Simulation summary

At the HSE06 level, hexagonal Au1 In1 O2 in No. 194 shows a computed lowest direct band-gap energy E_dir of 2.495 eV.
At the PBEsol level, HfTa2WO10 in P4 (on the lattice of HfV2WO10) shows a computed lowest direct band-gap energy E_dir of 1.827 eV.
At the HSE06 level, GeS2 in Pnnm (on the lattice of PbS2) shows a computed lowest direct band-gap energy E_dir of 1.249 eV.
At the PBEsol level, IrSnTe in P21/c shows a computed lowest direct band-gap energy E_dir of 0.566 eV.
According to HSE06, rhombohedral Ag2 Cl6 Rb1 Y1 in No. 148 (at the lattice parameters of KAg₂YCl₆) has a computed lowest direct band-gap energy E_dir of 4.774 eV.
At the N12 level, trigonal F6 Ga1 Hg1 Rb1 in No. 149 shows a computed lowest direct band-gap energy E_dir of 3.569 eV.
At the r2SCAN+rVV10 level, monoclinic F6 N1 S2 Sb1 in No. 12 (pressure: 3 GPa) shows a computed lowest direct band-gap energy E_dir of 2.543 eV.
At the HSE06 level, rhombohedral ordered SnS₁.₇₅Se₀.₂₅ in No. 160 shows a computed lowest direct band-gap energy E_dir of 1.815 eV.
According to BEEF-vdW, Te in P41 has a computed lowest direct band-gap energy E_dir of 0.698 eV. As measured, Te (P3121) has a band gap of 0.34 eV (300 K).
According to r2SCAN0, tetragonal As4 Cd1 Ga2 Sn1 in No. 121 has a computed lowest direct band-gap energy E_dir of 1.343 eV.
According to HSEsol+SOC, rhombohedral Al4 As4 In1 Sb1 in No. 160 has a computed lowest direct band-gap energy E_dir of 1.182 eV.
According to HSE06, tetragonal Ca1 Cd1 N4 Si2 in No. 82 (at the lattice parameters of CaZnSi₂N₄) has a computed lowest direct band-gap energy E_dir of 4.569 eV.
At the SCAN level, hexagonal Ca1 Na1 P1 in No. 189 shows a computed lowest direct band-gap energy E_dir of 1.742 eV.
At the HSE06 level, SrCuN in P42/mmc shows a computed lowest direct band-gap energy E_dir of 0.683 eV.
At the DD-PBE0 level, hexagonal As1 Br1 Se1 in No. 186 shows a computed lowest direct band-gap energy E_dir of 1.503 eV.
According to revPBE0, orthorhombic Ca1 N1 O2 Sb1 in No. 46 (at the lattice parameters of SrSbNO₂) has a computed lowest direct band-gap energy E_dir of 2.362 eV.
At the PBEsol level, monoclinic Br1 Cl4 I1 K2 Th1 in No. 8 shows a computed lowest direct band-gap energy E_dir of 4.072 eV.
According to r²SCAN, monoclinic Ga2 In3 P2 Sb3 in No. 5 (+0.8% isotropic strain within the (010) plane) has a computed lowest direct band-gap energy E_dir of 0.486 eV.
At the AM05 level, hexagonal Ag1 Rb1 Te1 in No. 187 shows a computed lowest direct band-gap energy E_dir of 0.480 eV.
At the DD-r2SCANH level, antifluorite Mg₂C (+1.5% isotropic strain within the (001) plane) shows a computed lowest direct band-gap energy E_dir of 2.321 eV.
At the LDA level, InGaSSe in Cm (-2.25% biaxial strain in the (001) plane) (remark: doubtful: it relaxed to a cell whose proportions differ from the given one's by over 8%) shows a computed lowest direct band-gap energy E_dir of 1.496 eV.
At the r²SCAN level, monoclinic Al1 N1 O4 in No. 4 shows a computed lowest direct band-gap energy E_dir of 6.502 eV.
According to HSEsol, tetragonal Hg1 K2 Te2 in No. 139 has a computed lowest direct band-gap energy E_dir of 2.279 eV and a median optical transition energy E_med of 5.174 eV.
According to PBEsol, monoclinic Bi1 Br1 Se1 in No. 11 (sheared by +1.12% between the [010] and [100] axes) has a computed lowest direct band-gap energy E_dir of 1.546 eV. As measured, Bi1 Br1 Se1 (Pnma) has a smallest direct gap of 1.54 eV (film, room-temperature photoluminescence peak).